First-principles data

formula & space group & case & measured & theory & remark & result \\
\hline
CaAl2ZrO6 & P4/mmm & - & - & PBEsol & - & hole effective mass mh* harmonically averaged over directions 1.511 m0 \\
Al2NP & P3m1 & - & - & SevenNet-0 (machine-learned potential) & - & K0 90 GPa \\
zirconium platinum sulfide (ZrPtS4) & P2/m, no. 10 & [010] axis strained uniaxially by +3% & - & r2SCAN+SOC & doubtful: it includes the strain energy of another functional's geometry & strain energy Es 6.063 meV atom⁻¹ \\
La2BeAs2Te & P-6m2, no. 187 & - & - & PBEsol & - & ΔHf -0.83 eV/atom \\
In2Cu2Se3S & C2, no. 5 & - & - & SevenNet-l3i5+D3(BJ) (machine-learned potential) & - & K0 65 GPa \\
Mo-Hg compound MoHg6 & Fm-3m, no. 225 & - & - & PBEsol & - & ΔHf 0.18 eV/atom \\
tetragonal Fe2BaAs2 & - & +1.6% strain along [001], no Poisson relaxation & - & PET-OMat-S (machine-learned potential) & - & strain energy Es 1.017 meV atom⁻¹; uniaxial normal stress (compression negative) 0.935 GPa \\
Ta4Nb3C7 & R-3m & -2% biaxial strain in the (0001) plane & - & PBE & - & theoretical band gap 0.00 eV \\
rocksalt PbTe & Fm-3m, no. 225 & - & band gap 0.3 eV (rock-salt) & PBE0@PBE & - & theoretical band gap 1.51 eV \\
Sb2Te3 & - & ultrathin sheet, both in-plane lattice constants changed by +1% & - & revPBE+D3(BJ) & - & lowest optical-branch frequency at the BZ center (negative for an imaginary mode) 48.94 cm^-1 \\
Ba2SrO3 & P-3m1 & - & - & PBE & - & average electron effective mass 0.50 m0 \\
strontium gallium tantalum oxide (Sr2GaTaO6) & I4/m, no. 87 & [001] axis strained uniaxially by -3% & - & LDA (VWN) & - & theoretical band gap 4.05 eV \\
tetrataenite (FeNi) & - & +3% (100) biaxial strain & - & SevenNet-l3i5 (machine-learned potential) & without LO-TO splitting & highest Γ-point phonon frequency 196 cm^-1 \\
2H-Ag & - & -1.5% (0001) biaxial strain & - & EAM (force field) & - & strain energy Es 5.043 meV atom⁻¹; mean in-plane stress (negative in compression) -3.280 GPa \\
Hf-Zr-Pb compound Hf3Zr4Pb & Pmm2, no. 25 & - & - & MACE-MPA-0 (machine-learned potential) & - & ΔHf -0.02 eV/atom \\
gallium aluminum nitride (GaAl2N3) & P3m1, no. 156 & +4.5% [11-20]/[1-100] shear strain & - & r2SCAN & doubtful & hole effective mass mh* harmonically averaged over directions 0.606 m0 \\
ZrSiS & P4/nmm, no. 129 & +0.5% (001) biaxial strain & unstrained ZrSiS (tetragonal PbFCl-type, P4/nmm): highest zone-centre phonon 347 cm⁻¹ (single crystal, 300 K, Raman spectroscopy) & MACE-MPA-0 (machine-learned potential) & without LO-TO splitting & highest Γ-point phonon frequency 325 cm^-1 \\
sodium cadmium antimonide (NaCdSb) & Pnma, no. 62 & (100) biaxial strain, ε∥ = +2.4%, ε⊥ = 0 & - & r2SCAN+D3(BJ) & - & strain energy Es 9.454 meV atom⁻¹; mean in-plane stress (negative in compression) 2.256 GPa \\
CsCl-type PdLi & - & - & - & MACE-MPA-0 (machine-learned potential) & without LO-TO splitting & highest Γ-point phonon frequency 351 cm^-1 \\
NbMoSe2S2 & P3m1 & P3m1 order with 20% unlike pairs & - & LDA & - & atomic volume 18.7 Å^3/atom \\
AlB5N6 & Amm2, no. 38 & - & - & GFN1-xTB (tight binding) & doubtful: it relaxed to a cell whose proportions differ from the given one's by over 8% & hole effective mass mh* harmonically averaged over directions 1.802 m0 \\
zirconium titanium niobium oxide (ZrTi2NbO8) & P-1, no. 2 & - & - & SevenNet-0 (machine-learned potential) & - & lowest optical-branch frequency at the BZ center (negative for an imaginary mode) -108.8 cm^-1 \\
gamma-Ca2SiO4 & - & - & - & r2SCAN & - & average electron effective mass 0.57 m0 \\
Ge3Si7 & Imm2, no. 44 & +1.6% (001) biaxial strain & - & PBEsol & - & longest Si bond length in the first coordination shell 2.410 Å; strain perpendicular to the (001) plane -1.278 % \\
gallium antimonide (GaSb) & - & - & band gap 0.73 eV (298 K) & r2SCAN & - & theoretical direct band gap 0.412 eV \\
barium scandium tantalum oxide (Ba2ScTaO6) & P4/mmm, no. 123 & - & - & PBE & - & elastic stiffness c33 234.7 GPa; elastic stiffness c44 85.46 GPa \\
PdNiGeSi & Pm, no. 6 & +1% (100) biaxial strain & - & PBEsol & - & atomic volume 14.1 Å^3/atom \\
A15 V3Pb & Pm-3n & +1.6% uniaxial strain along [111] & unstrained V3Pb (Pm-3n): volume 15.04 Å³/atom (diffraction) & LDA & - & atomic volume 14.8 Å^3/atom \\
ThTi2O6 & C2/m & - & - & LDA & - & theoretical band gap 2.91 eV \\
Al3As2Sb & I-4m2, no. 119 & - & - & PET-MAD-S 1.6 (machine-learned potential) & - & lowest optical-branch frequency at the BZ center (negative for an imaginary mode) 75.27 cm^-1 \\
Co-Cu compound CoCu & R-3m, no. 166 & - & - & r2SCAN & doubtful: it includes the strain energy of another functional's geometry & ΔHf 0.11 eV/atom \\
GeSi2O6 & C2, no. 5 & -2.4% strain along [001], no Poisson relaxation & - & PBE & - & theoretical direct band gap 4.791 eV \\